Al (aluminium) in No. 63 by r2SCAN+SOC => calculated band gap 0.00 eV; vs measured: Al (Fm-3m): band gap 0 eV (a metal, no gap)
La3YLu2Sb3Bi3 in No. 8 by r2SCAN => energy of formation -1.27 eV/atom
Cd3Hg2Zn2S7 in R3m by PBEsol => elastic constant C13 46.50 GPa, elastic constant C33 112.1 GPa, elastic constant C44 16.95 GPa, Poisson's ratio (Hill average) 0.362, longitudinal speed of sound in a polycrystal 4.019 km/s, transverse speed of sound in a polycrystal 1.869 km/s
PtAu3 in No. 47 by r2SCAN => electron-phonon coupling constant λ 0.135, electrons' mean free path at 300 K 36.30 nm
full-Heusler MnFe2Si, -0.8% (110) biaxial strain by HSE06 => calculated band gap 0.00 eV
In3Al2P5 in No. 119 by HSE06 => calculated smallest direct gap 2.027 eV; vs measured: In3Al2P5 (alloy, P63mc): band gap 2.23 eV (nanostructure, 300 K, photoluminescence)
YPdCu4 in R3m, on the lattice of YPdAu4 by HSE06 => density of states within about 0.2 eV of the Fermi level 0.420 states/eV per atom
NbPt in Pmma by OFR2 => energy of formation -0.66 eV/atom
LiLuSTe in No. 156 by mBEEF => volume 25.1 Å³/atom
Sr2Ir2AlSi in No. 99, -3% (001) biaxial strain by HSE12 => volume 24.3 Å³/atom
PdSn in No. 194 by BLYP => lowest optical phonon at the zone centre (negative if imaginary) 85.09 cm⁻¹
Mg2Ag6B in Fm-3m by PBEsol => bulk modulus 102 GPa
Ga2AlNP2 in No. 119, uniaxial [001] strain of +1.5% by PBEsol => energy relative to the unstrained cell 1.213 meV/atom, uniaxial stress, positive in tension 1.588 GPa
Cd7ZnS8 in P3m1, on the lattice of Cd7ZnSe8 by HSE06 => calculated smallest direct gap 1.850 eV
GeSbTe3 in No. 160 by r2SCAN+rVV10 => density of states within about 0.2 eV of the Fermi level 0.462 states/eV per atom
InAl2PAs2 in I-4m2, -3% uniaxial strain along [110] by LDA => calculated band gap 0.99 eV